1. CuV2O6 in P-1, uniaxial strain ∥ [001]: +1%: HISS highest spin magnetic moment among all atomic sites 0.801 Bohr magnetons [experiment: unstrained CuV2O6 (triclinic, P-1): ordered moment 0.7 μB (for Cu, 0 K, powder neutron diffraction with NMR extrapolation)]
2. Cu3GaTe4 in I-42m, same cell size and shape as Ag3GaTe4: PBEsol c33 40.26 GPa, c44 20.65 GPa, Voigt-Reuss-Hill Poisson ratio ν_VRH 0.247, longitudinal sound speed in the polycrystalline material 2.925 km/s, transverse sound velocity vt of the polycrystalline aggregate 1.696 km/s, Debye temperature ΘD from the average sound velocity 180.8 K
3. Co3GeO4 in I-42m: LDA (remark: doubtful: it includes the strain energy of another functional's geometry) E_f -0.84 eV atom⁻¹
4. C4Cl3CoO4Pb in R3: LDA+U (remark: without LO-TO splitting) highest Γ-point phonon frequency 2119 cm^-1
5. ZnNbVO6 in Cm: HSE06 computed Eg^dir 4.063 eV
6. Zr5Mn4Ru in P4/mmm: PBEsol (remark: doubtful) DOS within ~0.2 eV of EF 1.011 states/eV per atom, spin polarization around the Fermi energy -55.42 %
7. CrPt4 in P-1, biaxially strained by -2.4% in the (100) plane: MACE-MPA-0 (machine-learned potential) E_strained − E_unstrained 17.70 meV per atom, average in-plane stress (tensile positive) -8.082 GPa
8. Zr4N3 in R3m, biaxially strained by -1.6% in the (0001) plane: r2SCAN (remark: doubtful: the average over energy may be far from the value at the Fermi level itself, and can even change the other way) DOS within ~0.2 eV of EF 0.614 states/eV per atom